Calculated properties

Within hybrid DFT (HSE06), SbNiF₆ in R3̄ (under an applied pressure of 6 GPa) is found to have a maximum local spin moment of 1.737 μB.

NiAs-type CrS (constrained to the NbS lattice) was studied in HSE12s, where its maximum local spin moment equals 3.844 μB. In the lab, unstrained CrS (C2/c) shows an ordered moment of 3.4 μB (for Cr, 77 K).

CaInVF₆ in P312 was studied in LDA+U, where its maximum local spin moment equals 1.843 μB.

H₄MnAs₃NS₆ in R3 ((0001)-plane biaxial strain: +1.5%) was studied in DFT-PBEsol, where its maximum local spin moment equals 4.183 μB, its E(ε) − E(0) equals 1.714 meV/atom and its average of the two in-plane principal stresses (tension taken as positive) equals 1.042 GPa.

Within TASK, BaAl2Fe2O7 in P63/m (at 4.5 GPa) is found to have a maximum local spin moment of 4.260 μB.

Within PBE0, CuSiO₃ in Pmma ((001)-plane biaxial strain: -2.4%) (remark: not the ground state) is found to have a maximum local spin moment of 0.749 μB.

Within r2SCAN50, Cs₂KTbCl₆ in P4/mmm (P4/mmm ordering, 67% unlike pairs) is found to have a maximum local spin moment of 6.015 μB.

IrAlO₄ in Pmmm (Pmmm ordering, 50% unlike pairs) was studied in hybrid DFT (HSE06) (remark: doubtful), where its maximum local spin moment equals 0.858 μB.

ReTe2Cl12 in P-1 (+1.2% uniaxial strain along [001]) was studied in rev-vdW-DF2, where its maximum local spin moment equals 2.190 μB, its E(ε) − E(0) equals 0.070 meV/atom and its applied uniaxial stress (σ > 0 for tension) equals 0.226 GPa.

O3-LiCrO₂ (alternating spin-up and spin-down (0001) planes) was studied in DFT (r2SCAN), where its maximum local spin moment equals 2.864 μB. As measured, LiCrO2 (R-3m) has an ordered moment of 2.68 μB (for Cr, give or take 0.13).

Within DFT (r2SCAN), Ba₄FeRe₂O₁₂ in C2/m is found to have a maximum local spin moment of 3.870 μB.

Within DFT-PBEsol, CaCoS₂O₈ in C2/m (spin-parallel state) is found to have a maximum local spin moment of 2.609 μB.

Mg₂VSb₃ in Cmc2₁ (constrained to the Mg₂PSb₃ lattice) was studied in hybrid DFT (HSE06), where its maximum local spin moment equals 2.436 μB.

MnPdP in Pmmn (↑↑↓↓) was studied in DFT-PBEsol, where its maximum local spin moment equals 1.563 μB, its energy relative to the solution from a ferromagnetic initial guess equals 124.6 meV per Mn atom and its density of states N(E) averaged over approximately EF ± 0.4 eV equals 0.807 states/eV per atom.

Within r2SCAN+rVV10, BaFeS₂O₈ in P3̄m1 (uniaxially strained by +1.5% along [0001]) is found to have a maximum local spin moment of 3.611 μB.

CdMoF6 in R-3 was studied in DFT (r2SCAN), where its maximum local spin moment equals 1.694 μB.

Within hybrid DFT (HSE06), Mn₇CuN₂ in P4/mmm is found to have a maximum local spin moment of 4.061 μB.

MnZnS2 in P3m1 (spins ferromagnetic) was studied in SCAN, where its maximum local spin moment equals 4.315 μB.

CaCoF₅ in C2/m was studied in DFT (r2SCAN), where its maximum local spin moment equals 3.219 μB.

Within DFT (r2SCAN), Tl2LiTiCl6 in P-3m1 (on the lattice of K2LiTiCl6) is found to have a maximum local spin moment of 0.851 μB.

Within B1WC, Li3CeSb2 in P-3m1 is found to have a maximum local spin moment of 0.986 μB.

Within DFT (r2SCAN), MgCdCoAs2O8 in P1 (+0.8% biaxial strain in the (001) plane) is found to have a maximum local spin moment of 2.693 μB.

tetragonal BiFeO₃ (uniaxially strained by +2.4% along [110]) was studied in PBEsol+U, where its maximum local spin moment equals 3.990 μB. In the lab, unstrained BiFeO3 (rhombohedrally distorted perovskite, R3c) shows an ordered moment of 4.11 μB (single crystal, for Fe).

Within hybrid DFT (HSE06), LuV2O6 in C2/m is found to have a maximum local spin moment of 0.545 μB.